Simulation summary

* trigonal Cd3SSe2 (space group P3m1): AM05 hole eff. mass (directional harmonic avg.) 0.237 m_0
* monoclinic Zr2Se3Te (space group C2/m): r2SCAN+D3(BJ) atomic volume 27.1 Å³/atom
* tetragonal SnSiAs2 (space group I-42d): AM05 theoretical electronic band gap 0.00 eV
* tetragonal Ag-Zn-Ga compound Ag6ZnGa (space group P4/mmm): HISS N(E) within ~0.2 eV of EF 0.276 states/eV per atom
* rhombohedral zinc hafnium oxide ZnHfO3 (space group R-3), under an applied pressure of 6 GPa: r²SCAN lattice parameter a 5.285 angstrom, cell length c 13.79 angstrom, theoretical density 8.718 g/cm3, average nearest-neighbour interatomic distance 2.013 angstrom, avg. NN distance at the Zn site (6 neighbors) 2.133 angstrom
* rhombohedral Mn-Co-In compound MnCo4In3 (space group R-3m), +1.5% biaxial strain parallel to (0001), zero out-of-plane strain: PBEsol+DMFT maximum long-time d-shell magnetic moment in the paramagnetic phase 3.649 μ_B, max. instantaneous d moment 3.788 μ_B
* Ca2YSbO6 (space group Fm-3m): mBJ lowest photon energy hν with α ≥ 10 μm⁻¹ 5.877 eV, optical reflectivity at a wavelength of 589 nm 8.433 %, refractive index n (λ = 589 nm) 1.818, extinction coefficient k at 589 nm 0.000, refractive index n (λ = 193 nm) 2.662, extinction coefficient k at 193 nm 0.731
* C11H12FIN4O3 (space group P1): rVV10 (remark: doubtful: the cell isn't fully relaxed) minimum optical phonon frequency ω_min at the Γ point (imaginary modes negative) 45.54 cm-1
* triclinic C16H22O8 (space group P-1), under an applied pressure of 1 GPa: GAM (remark: doubtful) hole eff. mass (directional harmonic avg.) 2.487 m_0
* CO2-III (space group Cmce), under an applied pressure of 2 GPa: r2SCAN+D4 conduction-band effective mass 1.33 m_0
* trigonal Co-Au-Cu-Sn compound CoAu2Cu3Sn6 (space group P3m1): AM05 theoretical electronic band gap 0.00 eV
* C3H6MoN2O6 (space group P21/m): DD-RSH-CAM theoretical electronic band gap 5.99 eV
* K2Au2HfTe4 (space group C222): TASK theoretical min. direct gap 1.557 eV
* rhombohedral lead zirconium nitride PbZrN2 (space group R-3m): r²SCAN E_f -0.75 eV atom⁻¹
* monoclinic calcium ruthenium bismuth oxide Ca2RuBiO6 (space group C2/m): GGA-PBEsol E_f -1.91 eV atom⁻¹
* tetragonal W-Cu-Pt-Au compound W2Cu5Pt7Au2 (space group I-42m): WC (remark: doubtful: it includes the strain energy of another functional's geometry) E_f -0.05 eV atom⁻¹
* tetragonal Fe-Rh-Al compound FeRhAl2 (space group P4/mmm): GGA-PBEsol (remark: without LO-TO splitting) highest optical phonon frequency at Γ 391 cm-1
* tetragonal PtCePO (space group P4/nmm): SevenNet-0 (machine-learned potential) minimum optical phonon frequency ω_min at the Γ point (imaginary modes negative) 16.28 cm-1
* AgBi3S5 (space group C2/m), +3% biaxial strain in the (100) plane: r²SCAN elastic strain energy 8.244 meV per atom, average in-plane normal stress (+ tensile, − compressive) 1.723 GPa
* tetragonal Mn-Ir compound MnIr3 (space group I4/mmm), parallel magnetic moments: r²SCAN N(E) within ~0.4 eV of EF 0.923 states/eV per atom, spin polarisation near the Fermi level 19.56 %, largest single-site spin moment (m_max) 3.369 μ_B
* tetragonal strontium zinc antimonide SrZn4Sb4 (space group I4/m): HSE theoretical electronic band gap 0.00 eV
* trigonal barium lead telluride BaPb2Te3 (space group P-3m1), biaxial ε∥ = -0.5%, (0001) plane: AM05 atomic volume 36.5 Å³/atom
* LaFeO3 (space group P4/mbm): TM (remark: doubtful) atomic volume 11.4 Å³/atom; vs lab value: LaFeO3 (Pnma): volume = 12.10 Å³/atom (50 K, diffraction)
* tetragonal samarium rhodium phosphide SmRhP (space group I41md): r²SCAN atomic volume 19.6 Å³/atom